Calculated properties

According to BEEF-vdW, IrLiSe2 (space group No. 166) (remark: doubtful) has a CBM effective mass of 0.35 m0. According to DFT (r2SCAN), GaNiPt2 (space group No. 123) (+4.5% shear deformation between [001] and [100]) (remark: without LO-TO splitting) has a highest phonon wavenumber at q = 0 (without LO–TO splitting) of 242 cm⁻¹. At the r²SCAN+D3(BJ) level, carbon dioxide (CO2) (space group No. 62) (pressure: 1 GPa) shows a length of lattice vector a of 8.816 Å, a lattice constant b of 4.958 Å, a c of 3.542 Å, a density ρ of 1.889 g/cm3, an average nearest-neighbor distance of 1.160 Å and a minimum first-shell coordination distance d_min of O of 1.160 Å. In experiments on CO2 (cubic, Pa-3) at ambient pressure, the density is 1.56 g/cm³ (194 K). According to hybrid DFT (HSE06), AlCu2Pt (space group No. 10) has a density of states N(E) averaged over approximately EF ± 0.2 eV of 0.234 states/eV per atom and an average Fermi velocity of 8.687 10⁵ m/s. According to MACE-MPA-0 (machine-learned potential), orthorhombic zirconium(IV) molybdate (ε_biax = -0.8% in the (001) plane) has a cell volume per atom of 20.1 Å3/atom. When unstrained ZrMo2O8 (Pmn21) is measured, the volume is 17.87 Å³/atom (diffraction). At the DFT (r2SCAN) level, YbMn2Sb2 (space group P-3m1) (remark: not the ground state) shows a density ρ of 6.671 g/cm3, an average nearest-neighbor distance of 2.857 Å, a length of lattice vector a of 4.530 Å, a c of 7.373 Å and an average Mn-site bond length (7 nearest neighbors) of 2.979 Å. Experiment gives YbMn2Sb2 (P-3m1) a = 4.524, c = 7.441 Å (300 K, powder XRD). At the r²SCAN+D4 level, In2STe2 (space group No. 9) shows an average electronic part of the relative permittivity of 7.086 and an isotropically averaged refractive index n(λ → ∞) of 2.662. According to HSE12s, CrMoV2 (space group No. 216) (ε_biax = +3% in the (001) plane) has a density of states N(E) averaged over approximately EF ± 0.2 eV of 0.789 states/eV per atom, an average Fermi velocity of 5.264 10⁵ m/s, an E_strain of 26.06 meV/atom and an average in-plane stress (tensile positive) of 11.27 GPa.